According to DFT-LDA, Ga2AlP2Sb in I-4m2 has a K$_0$ of 78 GPa.
According to DFT (PBEsol), tetragonal gallium aluminum arsenide (GaAl$_2$As$_3$) in I-4m2, #119 has a K$_0$ of 71 GPa.
According to PET-MAD-S 1.6 (machine-learned potential), cubic CaLi intermetallic in Pm-3m, #221 has a K$_0$ of 16 GPa.
At the DFT (PBEsol) level, BGaP2 in P-4m2 shows a K$_0$ of 117 GPa.
At the DFT (PBEsol) level, hexagonal barium silver antimonide (BaAgSb) in P6$_3$/mmc, #194 shows a K$_0$ of 46 GPa.
According to DFT (PBEsol), Ti2RuAl in Fm-3m has a K$_0$ of 171 GPa.
According to DFT (PBEsol), cubic tin monophosphide has a K$_0$ of 84 GPa.
At the DFT (PBEsol) level, trigonal beryllium zinc selenide (BeZnSe$_2$) in P3m1, #156 shows a K$_0$ of 71 GPa.
In experiments on CsF (Fm-3m), the bulk modulus is 25 GPa (295 K, average of room-temperature measurements in Landolt-Börnstein). According to DFT-LDA, rock-salt cesium fluoride in Fm-3m, #225 has a K$_0$ of 34 GPa.
At the DFT (PBEsol) level, Ga3AlP4 in P-4m2 shows a K$_0$ of 85 GPa.
At the DFT (PBEsol) level, rhombohedral Al1 B1 N1 Sb1 in R3m, #160 shows a K$_0$ of 116 GPa.
At the PET-OMAD-S (machine-learned potential) level, tetragonal yttrium nickel silicide (YNi$_2$Si$_2$) in I4/mmm, #139 shows a K$_0$ of 138 GPa.
At the PET-OMAD-S (machine-learned potential) level, TiB in Pnma shows a K$_0$ of 186 GPa.
According to PET-OMAD-S (machine-learned potential), cubic Br3 I1 Na4 in Pm-3m, #221 has a K$_0$ of 20 GPa.
According to DFT (PBEsol), tetragonal Ge2 Si2 Ti1 W1 in P4mm, #99 has a K$_0$ of 169 GPa.
Measurements on LaCuO2 (R-3m) find a bulk modulus of 154 GPa (delafossite, rhombohedral, powder, high-pressure XRD). According to DFT (PBEsol), delafossite LaCuO2 in R-3m has a K$_0$ of 111 GPa.
According to DFT (PBEsol), tetragonal RuCuTi$_2$ intermetallic in P4/mmm, #123 has a K$_0$ of 183 GPa.
At the DFT (PBEsol) level, cubic cesium auride in Pm-3m, #221 (+1.2% biaxial strain in the (110) plane) shows a K$_0$ of 14 GPa.
At the DFT (PBEsol) level, tetragonal lanthanum gold antimonide (LaAuSb$_2$) in P4/nmm, #129 shows a K$_0$ of 75 GPa.
According to DFT (PBEsol), AuCu3-type LaTl$_3$ has a K$_0$ of 54 GPa.
At the PET-OMAD-S (machine-learned potential) level, tetragonal Ti$_2$NbAl$_5$ intermetallic in P4/mmm, #123 shows a K$_0$ of 107 GPa.
According to DFT (PBEsol), B2 ScCu in Pm-3m, #221 has a K$_0$ of 99 GPa.
According to PET-OMAD-S (machine-learned potential), trigonal C1 Hf1 Mo1 N1 in P3m1, #156 has a K$_0$ of 276 GPa.
In the lab, HfC (Fm-3m) shows a bulk modulus of 241 GPa (298 K). At the DFT (PBE) level, NaCl-type hafnium carbide shows a K$_0$ of 241 GPa.
At the DFT (PBEsol) level, rhombohedral indium gallium nitride (InGaN$_2$) in R3m, #160 (+0.5% uniaxial strain along [0001]) shows a K$_0$ of 153 GPa.
According to DFT (PBEsol), TiNiGe half-Heusler has a K$_0$ of 160 GPa.
At the PET-OMAD-S (machine-learned potential) level, cubic ZrAg$_2$Zn intermetallic in Fm-3m, #225 shows a K$_0$ of 116 GPa.
According to DFT (PBEsol), trigonal scandium aluminum nitride (ScAlN$_2$) in P3m1, #156 (+1.6% biaxial strain in the (0001) plane) has a K$_0$ of 139 GPa.
At the PET-OMAD-S (machine-learned potential) level, ZrAl in P4/mmm shows a K$_0$ of 105 GPa.
According to PET-OMAD-S (machine-learned potential), L12 TaIr$_3$ has a K$_0$ of 323 GPa.
Experiment gives Y (P63/mmc) a bulk modulus of 40 GPa (hcp, equation of state fit). At the PET-MAD-S 1.6 (machine-learned potential) level, hcp yttrium in P6$_3$/mmc, #194 shows a K$_0$ of 38 GPa.
At the DFT (PBEsol) level, ZrRuSb in F-43m shows a K$_0$ of 151 GPa.